Calculated properties

Crystal  Theory  DOS within ~0.4 eV of EF [states/eV per atom]  Intraband plasma frequency ωp (isotropic average) [eV]  Orientationally averaged ρλ figure of merit [10⁻¹⁶ Ω m²]  experimental value
bcc Mo  PBE  0.640  8.814  5.875  plasma energy = 7.2 eV (295 K, Drude fit); Mo (Im-3m): product of resistivity and mean free path = 7.7 10⁻¹⁶ Ω m² (film, 295 K, by Fuchs' model, Fuchs-Sondheimer fit of resistivity against thickness)